First-principles data

compound; symmetry; system; functional; result; observed
cubic KLaZr2O6; Fm-3m; -; PBEsol; "ρ 5.411 g/cm3; average nearest-neighbor distance ⟨dNN⟩ 2.232 Å; lattice parameter along the a axis 8.244 Å; average nearest-neighbor distance at the 6-coordinate Zr site 2.061 Å"; -
cubic MgCr4O8; F-43m; -1% biaxial strain in the (001) plane; PBE; "ρ 4.167 g/cm3; average nearest-neighbor distance ⟨dNN⟩ 1.943 Å; min. O–1NN distance 1.925 Å; longest O–neighbour distance in the first coordination sphere 2.006 Å; εzz (z normal to the (001) plane) 1.088 %"; -
orthorhombic Ca6As2Cl3Br3; Pmmm; -; PBEsol; "ρ 3.166 g/cm3; average nearest-neighbor distance ⟨dNN⟩ 2.865 Å; lattice parameter along the a axis 5.722 Å; cell length b 5.836 Å; length of lattice vector c 11.56 Å"; -
hexagonal MgO; P63mc; -; PBE; "ρ 2.731 g/cm3; average nearest-neighbor distance ⟨dNN⟩ 1.994 Å; lattice parameter along the a axis 3.273 Å; length of lattice vector c 15.85 Å; average nearest-neighbor distance at the 4-coordinate Mg site 1.997 Å"; MgO (Fm-3m): density = 3.58 g/cm³ (Irtran 5)
ZrCoSi2; Pmn21; -; PBEsol; "ρ 6.161 g/cm3; average nearest-neighbor distance ⟨dNN⟩ 2.417 Å; lattice parameter along the a axis 3.802 Å; cell length b 5.693 Å; length of lattice vector c 5.139 Å; average nearest-neighbor distance at the 7-coordinate Co site 2.419 Å"; -
monoclinic MgZnSn2O6; Cm; -; PBEsol; "ρ 5.799 g/cm3; average nearest-neighbor distance ⟨dNN⟩ 1.997 Å; lattice parameter along the a axis 11.22 Å; cell length b 3.204 Å; length of lattice vector c 7.062 Å; lattice angle β of the conventional cell 107.3 °"; -
rhombohedral In4GaAs5; R3m; -; PBE; "ρ 5.276 g/cm3; average nearest-neighbor distance ⟨dNN⟩ 2.619 Å; lattice parameter along the a axis 4.316 Å; length of lattice vector c 52.89 Å; average nearest-neighbor distance at the 4-coordinate As site 2.644 Å"; -
hexagonal CdSe; -; -; PBE; "ρ 5.371 g/cm3; average nearest-neighbor distance ⟨dNN⟩ 2.677 Å; lattice parameter along the a axis 4.374 Å; length of lattice vector c 7.141 Å; average nearest-neighbor distance at the 4-coordinate Se site 2.678 Å"; density = 5.66 g/cm³, a = 4.3, c = 7.007 Å (wurtzite)
cubic HfZr; Pm-3m; -; PBEsol; "ρ 10.40 g/cm3; average nearest-neighbor distance ⟨dNN⟩ 3.035 Å; lattice parameter along the a axis 3.505 Å; shortest interatomic distance involving Zr 3.035 Å"; -
cubic AlN; F-43m; -; PBEsol; "ρ 3.247 g/cm3; average nearest-neighbor distance ⟨dNN⟩ 1.895 Å; lattice parameter along the a axis 4.377 Å; average nearest-neighbor distance at the 4-coordinate N site 1.895 Å"; "a = 4.38 Å (zincblende, 298 K); AlN (hexagonal, P63mc): density = 3.26 g/cm³ (theoretical)"
tetragonal ThSi2; I4/mmm; -; r2SCAN; "ρ 7.773 g/cm3; average nearest-neighbor distance ⟨dNN⟩ 2.743 Å; lattice parameter along the a axis 3.453 Å; length of lattice vector c 10.33 Å; shortest interatomic distance involving Th 3.029 Å"; ThSi2 (phase not stated): density = 7.96 g/cm³ (tetragonal)
orthorhombic ScTaC2; Imma; -; PBEsol; "ρ 9.132 g/cm3; average nearest-neighbor distance ⟨dNN⟩ 2.222 Å; lattice parameter along the a axis 6.337 Å; cell length b 9.011 Å; length of lattice vector c 6.367 Å"; -
cubic Li2TlIn; F-43m; -; PBE; "ρ 6.400 g/cm3; average nearest-neighbor distance ⟨dNN⟩ 3.039 Å; lattice parameter along the a axis 7.018 Å; average nearest-neighbor distance at the 8-coordinate Li site 3.039 Å"; -
tetragonal TaO2H; P4/mmm; -; PBE; "ρ 6.168 g/cm3; average nearest-neighbor distance ⟨dNN⟩ 1.925 Å; lattice parameter along the a axis 3.885 Å; length of lattice vector c 3.817 Å; average nearest-neighbor distance at the 2-coordinate H site 1.908 Å"; -
rock-salt HgTe; Fm-3m; -; PBEsol; "ρ 10.08 g/cm3; average nearest-neighbor distance ⟨dNN⟩ 3.001 Å; lattice parameter along the a axis 6.002 Å; average nearest-neighbor distance at the 6-coordinate Hg site 3.001 Å"; HgTe (F-43m): density = 8.079 g/cm³ (single crystal, 290 K)
YGaN2; I41/amd; -; PBE; "ρ 6.104 g/cm3; average nearest-neighbor distance ⟨dNN⟩ 2.059 Å; lattice parameter along the a axis 4.872 Å; length of lattice vector c 8.558 Å; average nearest-neighbor distance at the 6-coordinate Ga site 2.287 Å"; -
B20 CoSi; P213; -; PBEsol; "ρ 6.846 g/cm3; average nearest-neighbor distance ⟨dNN⟩ 2.297 Å; lattice parameter along the a axis 4.387 Å; average nearest-neighbor distance at the 13-coordinate Co site 2.511 Å"; density = 6.582 g/cm³ (X-ray), a = 4.447 Å (FeSi type (B20), X-ray diffraction)
tetragonal Hf3GeO8; P4/mmm; -; PBE; "ρ 9.612 g/cm3; average nearest-neighbor distance ⟨dNN⟩ 2.171 Å; lattice parameter along the a axis 3.557 Å; length of lattice vector c 10.05 Å; average nearest-neighbor distance at the 8-coordinate Ge site 2.151 Å"; -
hexagonal MoW6Co; P-6m2; -; PBEsol; "ρ 17.12 g/cm3; average nearest-neighbor distance ⟨dNN⟩ 2.705 Å; lattice parameter along the a axis 5.477 Å; length of lattice vector c 4.696 Å; average nearest-neighbor distance at the 12-coordinate W site 2.785 Å"; -
tetragonal KYCr2O6; P4/mmm; -; PBE; "ρ 4.950 g/cm3; average nearest-neighbor distance ⟨dNN⟩ 2.038 Å; lattice parameter along the a axis 3.855 Å; length of lattice vector c 7.404 Å; average nearest-neighbor distance at the 12-coordinate K site 2.797 Å"; -
HfZr2VSe8; P3m1; -; rev-vdW-DF2; "ρ 6.100 g/cm3; average nearest-neighbor distance ⟨dNN⟩ 2.646 Å; lattice parameter along the a axis 3.683 Å; length of lattice vector c 24.19 Å; average nearest-neighbor distance at the 3-coordinate Se site 2.646 Å"; -
orthorhombic PdNi; Imma; -; PBEsol; "ρ 10.82 g/cm3; average nearest-neighbor distance ⟨dNN⟩ 2.589 Å; lattice parameter along the a axis 5.240 Å; cell length b 7.472 Å; length of lattice vector c 5.177 Å"; -
Y3Sc4N7; C2/m; C2/m order with 43% unlike pairs; r2SCAN; "ρ 5.027 g/cm3; average nearest-neighbor distance ⟨dNN⟩ 2.295 Å; lattice parameter along the a axis 14.48 Å; cell length b 3.303 Å; length of lattice vector c 8.119 Å; lattice angle β of the conventional cell 112.1 °"; -
orthorhombic NbMoCN; Pmn21; -; PBE; "ρ 8.477 g/cm3; average nearest-neighbor distance ⟨dNN⟩ 2.172 Å"; -
TaSiC2; P3m1; -; PBEsol; "ρ 7.953 g/cm3; average nearest-neighbor distance ⟨dNN⟩ 1.960 Å; lattice parameter along the a axis 3.205 Å; length of lattice vector c 16.40 Å; average nearest-neighbor distance at the 4-coordinate Ta site 2.064 Å"; -
monoclinic Li4MgPbO4; C2/m; -; PBEsol; "ρ 4.649 g/cm3; average nearest-neighbor distance ⟨dNN⟩ 1.967 Å; lattice parameter along the a axis 10.65 Å; cell length b 3.519 Å; length of lattice vector c 6.439 Å; lattice angle β of the conventional cell 106.9 °"; -
hexagonal K6ZnS4; P63mc; -; r2SCAN; "ρ 2.244 g/cm3; average nearest-neighbor distance ⟨dNN⟩ 2.819 Å; lattice parameter along the a axis 9.790 Å; length of lattice vector c 7.634 Å; mean distance between the S site and its first-shell neighbors 2.415 Å"; a = 9.779, c = 7.623 Å (powder X-ray diffraction)
ZnO; P42/mnm; -; LDA; "ρ 5.686 g/cm3; average nearest-neighbor distance ⟨dNN⟩ 1.914 Å; lattice parameter along the a axis 5.440 Å; length of lattice vector c 3.211 Å; shortest interatomic distance involving Zn 1.914 Å"; ZnO (P63mc): density = 5.6 g/cm³ (pigment)
HfSi3O8; Immm; -; PBE; "ρ 5.835 g/cm3; average nearest-neighbor distance ⟨dNN⟩ 1.818 Å; lattice parameter along the a axis 5.724 Å; cell length b 6.090 Å; length of lattice vector c 6.379 Å; average nearest-neighbor distance at the 6-coordinate Hf site 2.027 Å"; -
ZrFe4Al8; I4/mmm; spins alternating (101) planes; PBEsol; "ρ 4.982 g/cm3; average nearest-neighbor distance ⟨dNN⟩ 2.524 Å"; -
SrZnTaO4; I4mm; -; PBEsol; "ρ 6.826 g/cm3; average nearest-neighbor distance ⟨dNN⟩ 1.997 Å; lattice parameter along the a axis 3.885 Å; length of lattice vector c 12.83 Å; average nearest-neighbor distance at the 6-coordinate Ta site 1.999 Å"; -
monoclinic ZrGeSi2O8; C2; -; r2SCAN; "ρ 2.956 g/cm3; average nearest-neighbor distance ⟨dNN⟩ 1.659 Å; lattice parameter along the a axis 7.337 Å; cell length b 7.295 Å; length of lattice vector c 7.306 Å; lattice angle β of the conventional cell 91.03 °"; -